Calculated properties

Compound & Symmetry & System & Theory & Remark & Cell volume per atom [Å3/atom] & lab value \\
\hline
Mg3CdO4 & Pmmm & uniaxial strain ε = +1.5% along [100] & PET-MAD-S 1.6+D3(BJ) (machine-learned potential) & - & 10.3 & - \\
Ga3Sb3Te4Se2 & P-1 & - & HSE06 hybrid DFT & - & 28.3 & - \\
BaCdAu2Zn & F222 & - & SevenNet-l3i5 (machine-learned potential) & - & 25.4 & - \\
V2Mo & P-3m1 & - & r2SCAN meta-GGA & - & 14.0 & - \\
Nb3Mo3AlSn & R3 & - & DFT (PBEsol) & - & 16.5 & - \\
CaZnAg4 & F-43m & - & r²SCAN-L & - & 20.3 & - \\
BaMoPO6 & P312 & - & r2SCAN meta-GGA & not the ground state & 13.7 & - \\
W2Nb2Ge3Si5 & P4mm & - & optB88-vdW & - & 15.2 & - \\
AlAsO4 & P3121 & -0.75% biaxial strain in the (0001) plane & PET-OMat-S (machine-learned potential) & - & 14.4 & unstrained AlAsO4 (P3121): volume 13.63 Å³/atom (293 K, diffraction) \\
In3AlSe6 & R3 & - & r²SCAN+SOC & - & 24.4 & - \\
Ag2HgSiSSe3 & Cm & - & BEEF-vdW & - & 26.4 & - \\
AgCd2InS4 & I-42m & at 1.5 GPa & r²SCAN+rVV10 & - & 24.1 & - \\
V3N2 & R-3c & - & rSCAN & - & 9.7 & - \\
NaAg2ScCl6 & R-3 & - & DFT (PBEsol) & - & 23.3 & - \\
CaCo2Si2 & I4/mmm & uniaxial strain ε = +2% along [110] & MACE-MPA-0 (machine-learned potential) & - & 15.2 & - \\
Nb2IrPt5 & I4/mmm & - & AM05 & - & 15.2 & - \\
LaRh3Ga2 & P6/mmm & - & DFT (PBEsol) & - & 17.1 & - \\
1T-HfS2 & P-3m1 & at 4.5 GPa & rev-vdW-DF2 & - & 20.1 & - \\
half-Heusler TiPtGe & - & - & DFT (PBEsol) & - & 17.3 & - \\
LaRu2SiAs & I4mm & +0.5% biaxial strain in the (001) plane & DFT (PBEsol) & - & 17.8 & - \\
CSi3 & P3m1 & - & r2SCAN meta-GGA & - & 14.7 & - \\
Mg2Cd4S3Se3 & P3m1 & at 1.5 GPa & SevenNet-0 (machine-learned potential) & - & 26.2 & - \\
AlAs & P4_2/mnm & uniaxial strain ε = -1.2% along [110] & r2SCAN meta-GGA & - & 23.8 & unstrained AlAs (F-43m): volume 22.67 Å³/atom (diffraction) \\
PdIn & Pm-3m & - & LAK & - & 18.8 & - \\